Within DD-r²SCANH, BeCd3S2Se2 in R3m (on the lattice of BeZn3S2Se2) is found to have a theoretical E_gap of 2.96 eV.
Within PBE0-1/3, CdZn3W4O16 in P2 is found to have a theoretical E_gap of 5.83 eV.
Within PBEsol, Cs2SrMnI5Br in I4mm is found to have a theoretical E_gap of 1.72 eV.
Hg2Cd2SeTe3 in Fmm2 was studied in CAM-B3LYP, where its theoretical E_gap equals 2.88 eV.
Within SOGGA11, InVO4-I is found to have a theoretical E_gap of 3.12 eV.
PdPtGe in P6_3mc was studied in PBEsol+DMFT, where its theoretical E_gap equals 0.00 eV.
HgSnSe in Cmme (-1% biaxial strain in the (001) plane) was studied in HSE06, where its theoretical E_gap equals 0.00 eV.
CuAl in Pm-3m was studied in LDA, where its theoretical E_gap equals 0.00 eV. Experiment gives CuAl (C2/m) a band gap of 0 eV (metallic, no gap).
Within HISS+SOC, SrCaAuSb in F-43m (on the lattice of SrCaAuBi) is found to have a theoretical E_gap of 0.55 eV.
Within DD-RSH-CAM, wurtzite ZnS (+2.25% shear strain between [0001] and [1-100]) is found to have a theoretical E_gap of 4.12 eV. In the lab, unstrained ZnS (2H, P63mc) shows a band gap of 3.91 eV (2 K, gap at Gamma).
Within r²SCAN+SOC, Sc4PdNi2Cu in R-3m (+3% shear strain between [0001] and [1-100]) is found to have a theoretical E_gap of 0.00 eV.
KRbH2F4 in I422 (at 4 GPa) was studied in r²SCAN+D3(BJ)-ATM, where its theoretical E_gap equals 8.27 eV.
Within r²SCAN+D3(BJ), CaThBr6 in C2/m is found to have a theoretical E_gap of 4.18 eV.
GaTeH in P1 was studied in rVV10, where its theoretical E_gap equals 0.97 eV.
Ba2H2O2ClBr in P3m1 was studied in HSE06, where its theoretical E_gap equals 5.85 eV.
ordered In0.75Ga0.25As in P-4m2 (+0.75% biaxial strain in the (110) plane) was studied in LC-ωPBE, where its theoretical E_gap equals 4.94 eV. In the lab, unstrained In0.75Ga0.25As (alloy, F-43m) shows a band gap of 0.57 eV (13 K, photoluminescence).
Sc3In2GaN6 in P3m1 (+3.38% shear strain between [1-100] and [0001]) was studied in r²SCAN+D3(BJ), where its theoretical E_gap equals 1.60 eV.
Within r2SCAN, LiNbO3-type NiPbO3 (remark: doubtful: the cells may be in different spin or electronic states, so their differences needn't come from the stated change) is found to have a theoretical E_gap of 0.00 eV.
Within PBEsol, ordered WGe0.25Si1.75 in P4mm is found to have a theoretical E_gap of 0.00 eV.
Within SOGGA, Rh4Cu in I4/m is found to have a theoretical E_gap of 0.00 eV.
Within SCAN0, CsRbHOBr in P1 (on the lattice of CsRbHOCl) is found to have a theoretical E_gap of 5.79 eV.
Within DD-RSH-CAM, AgCNS in C2/c (+4.5% shear strain between [010] and [100]) is found to have a theoretical E_gap of 4.47 eV. When AgCNS (C2/c) is measured, the band gap is 3.4 eV (powder, nanostructure, diffuse reflectance).
Within evGW@r²SCAN, Li3AuSe2 in R-3c is found to have a theoretical E_gap of 3.79 eV.
MnCd3O4 in Pmmm was studied in HSE12s (remark: doubtful), where its theoretical E_gap equals 0.98 eV.